Calculated properties

L12 Pd3Sn [Pm-3m] by r²SCAN → magnetic moment 0.00 μB/atom
intermetallic Sr3Au2 [R-3, rhombohedral], (11-26) surface plane by r²SCAN → work function 2.68 eV
ZnIn2Te4 [I-4] by strained cells' levels (r2SCAN, without spin-orbit coupling) → electrons' deformation potential 3.9 eV
barium zinc oxide (Ba3ZnO4) [R-3c, rhombohedral] by HSE06 → magnetic moment 0.00 μB/atom
barium lutetium molybdenum oxide (Ba3Lu2MoO9) [P-3m1, trigonal] by r²SCAN → density 7.42 g/cm³, energy above competing phases -21 meV/atom, cohesive energy 6.27 eV/atom
L12 Fe3Ga, transition: Curie by r2SCAN linear response, Monte Carlo → Curie temperature by linear response 1463 K [experimental value: Fe3Ga (Fm-3m): Curie temperature 720 K]
wolframite-type NiMoO4 by r2SCAN+U → density 5.69 g/cm³, energy above competing phases -65 meV/atom
lead gallium sulfide (Pb2Ga2S5) [Pna2_1, orthorhombic] by r²SCAN → volume 24.8 Å³/atom
zirconium niobium hydride (ZrNb2H6) [Immm, orthorhombic] by r2SCAN+rVV10 → magnetic moment 0.00 μB/atom
intermetallic Nb3Rh7 [Cmmm, orthorhombic], (010) surface plane by r²SCAN → surface energy 2.73 J/m2
gadolinium scandium oxide (GdScO3) [P6_3cm, hexagonal], temperature: 300, grain: 20 by Boltzmann equation in r2SCAN (remark: without scattering by spins) → mean lattice thermal conductivity at 300 K by the Boltzmann equation in r2SCAN 10.97 W/(m K), lattice thermal conductivity in its worst direction at 300 K by the Boltzmann equation in r2SCAN 10.22 W/(m K), ratio of the best direction's lattice thermal conductivity to the worst's at 300 K by the Boltzmann equation in r2SCAN 1.11, mean lattice thermal conductivity in r2SCAN at 300 K in grains of 20 nm 3.63 W/(m K) [experimental value: GdScO3 (Pnma): thermal conductivity 3.5 W/(m K) (350 K, 3-omega)]
ytterbium boride (YbB12) [Fm-3m, cubic] by r²SCAN → magnetic moment 0.00 μB/atom
hafnium vanadium oxide (HfVO4) [P2/c, monoclinic] by r2SCAN+U with independent particles and r2SCAN+U's gap → electronic permittivity by independent particles 6.02, absorption coefficient at 589 nm 0.55 per μm, limiting solar efficiency of a film 50 nm thick 2.7 %
ordered CdSe0.2S0.8 [R3m, rhombohedral] by HSE06 → calculated band gap 1.69 eV
Mn7Si3O14 [P2_1, monoclinic] by r²SCAN → largest atomic moment 4.21 μB, magnetisation 0.00 T, lead of parallel spins over the best other order -19 meV per magnetic atom
zircon ErVO4 by HSE06 (remark: without LO-TO splitting) → highest zone-center phonon 946 cm-1 [experimental value: highest zone-centre phonon 890 cm⁻¹ (Raman)]